Task: estimate the revTPSS result for Heusler AlMnFe2.
Answer: calculated E_g^dir 0.23 eV

Q: What does r2SCAN+rVV10 give for Cd2HgTe3 in Cc, No. 9?
A: The bulk modulus K is 43 GPa.

Task: estimate the hybrid DFT (HSE06) result for BeCa7Ge16O40 in P1, No. 1.
Answer: calculated E_g^SOC 4.59 eV, calculated density 4.78 g/cm³ and decomposition energy (negative if stable) 32 meV/atom

Q: What does DFT (r2SCAN) give for Al4CdSb4S in Cm, No. 8?
A: The calculated density is 4.31 g/cm³, the decomposition energy (negative if stable) is 72 meV/atom and the cohesive energy per atom is 3.18 eV atom⁻¹.

Task: estimate the the study of adsorption in HSE06+D4 (starting from r2SCAN's structures) result for the (010) surface of Zr2Rh5Si3 in Cmc21.
Answer: CO adsorption energy (HSE06+D4) -2.16 eV

Q: What does r2SCAN+rVV10 give for ordered Hf0.2Ti0.8Te2 in P-3m1, No. 164?
A: The net magnetization is 0.0 μ_B/atom.

Task: estimate the r2SCAN+rVV10 result for VFe2Se3 in Pmmn, No. 59.
Answer: energy barrier for interlayer sliding 6.37 meV Å⁻² and interlayer sliding barrier (at the harder gap if there are two) 6.37 meV Å⁻²

Q: What does the study of doping limits (r2SCAN, against HSE06's band edges) give for CaBi4O9 in Cmc21?
A: The lowest Fermi level attainable by p-type doping, referenced to the VBM is 0.89 eV and the depth of the n-type pinning level below the bottom of the conduction band is -0.80 eV.

Q: What does DFT (r2SCAN) give for a Ti2ZrGe(100) slab in P42/n, No. 86?
A: The surface energy σ is 1.9 J/m^2.

Task: estimate the DFT (r2SCAN) result for NiSmSi2 in Cmcm, No. 63 (remark: 4f moments left out).
Answer: net magnetization 0.0 μ_B/atom

Task: estimate the DFT (r2SCAN) result for AlMo2Ge3 in P1, No. 1.
Answer: enthalpy of formation -0.2 eV atom⁻¹

Task: estimate the DFT (r2SCAN) result for a Cu3OsMg2(11-26) slab in R-3m, No. 166.
Answer: surface energy σ 1.7 J/m^2

Task: estimate the the study of a defect (r2SCAN, against HSE06's band edges) result for Ta on the Mo site (TaMo) in Mo2Ba3O9 in R-3c, No. 167.
Answer: defect formation enthalpy at mid-gap E_F under the growth conditions most favourable to the defect 0.69 eV

Task: estimate the DFT (r2SCAN) result for IrNiSi in F-43m, No. 216.
Answer: calculated density 11.50 g/cm³, decomposition energy (negative if stable) -10 meV/atom, cohesive energy per atom 6.04 eV atom⁻¹ and DOS at E_F 0.39 per eV per atom

Q: What does hybrid DFT (HSE06) give for SnHgAg2SeS3 in Cm, No. 8?
A: The enthalpy of formation is -0.3 eV atom⁻¹.

Q: What does r2SCAN+rVV10 give for an ordered MgTe0.25Se0.75(11-20) slab in R3m, No. 160?
A: The surface energy σ is 0.6 J/m^2.

Task: estimate the hybrid DFT (HSE06) result for ZnCs2Se2 in Ibam, No. 72.
Answer: calculated energy band gap 3.1 eV

Q: What does r2SCAN, against HSE06's band edges give for Mg at an interstitial site (Mg_i) in coesite (SiO2)?
A: The donor ionization energy is 2.03 eV, the E_A − E_V is 6.21 eV and the ionisation energy of the defect's deepest level with respect to the closer band edge is 2.03 eV.

Task: estimate the hybrid DFT (HSE06) result for double perovskite TaAlCa2O6.
Answer: calculated energy band gap 5.9 eV

Q: What does r2SCAN+rVV10 give for stibnite (Sb2S3) in Pnma, No. 62?
A: The atomic volume is 26 A^3/atom.
Experimentally, Sb2S3 (Pnma) has a volume of 24.25 Å³/atom (diffraction).

Q: What does r2SCAN+rVV10 give for CsGaTe2 in I-42d?
A: The bulk modulus K is 22 GPa.

Task: estimate the DFT (r2SCAN) result for Ti8O in P-3m1, No. 164.
Answer: G 61 GPa and Young modulus 158 GPa

Task: estimate the DFT (r2SCAN) result for a CuIrLa(011) slab in Imma, No. 74.
Answer: surface energy σ 1.2 J/m^2

Q: What does hybrid DFT (HSE06) give for Sb2Te2S in Pnma, No. 62?
A: The calculated energy band gap is 0.7 eV.